Calculated properties

| Crystal | Symmetry | System | Method | Result | experimental value |
|---|---|---|---|---|---|
| Cl4MnZn | No. 43 | - | r2SCAN+U | ρ_calc 3.34 g/cc; energy relative to competing phases 53 meV atom⁻¹ | - |
| B2LaRh3 | No. 191 | spin polarization neglected | DFT-r2SCAN | bulk modulus B0 210 GPa | - |
| BaBiO6SbSr | No. 216 | - | DFT-r2SCAN | computed Eg 2.23 eV | - |
| Ba3P14 | No. 2 | - | r2SCAN+rVV10 | volume per atom 29.4 Å^3/atom | Ba3P14 (P21/c): volume = 24.94 Å³/atom (diffraction) |
| vanadium ferrite | No. 74 | transition: Curie | r2SCAN+U fit to orders, Monte Carlo | Curie temperature from exchange parameters fitted to energies of magnetic configurations 379 K | Fe2VO4 (spinel, Fd-3m): Curie temperature = 448 K |
| ZnSi3C2N2 | P-4m2 | - | r2SCAN+rVV10 | volume per atom 10.2 Å^3/atom | - |
| Fe5Zr | No. 186 | - | DFT-r2SCAN | volume per atom 13.6 Å^3/atom | - |
| B2Li2Na2O5 | No. 63 | - | DFT-r2SCAN | ρ_calc 2.46 g/cc; energy relative to competing phases -16 meV atom⁻¹; E_coh per atom 5.29 eV atom⁻¹ | - |